First-principles data

MgMoN2 (P63/mmc), -1% uniaxial strain along [0001]
functional: r2SCAN
volume: 9.6 Å³ per atom
observed: unstrained MgMoN2 (P63/mmc): volume 9.68 Å³/atom (298 K, diffraction)

ordered Al0.5In0.5P0.75Sb0.25 (Pmm2, no. 25)
functional: HISS+SOC
volume: 24.6 Å³ per atom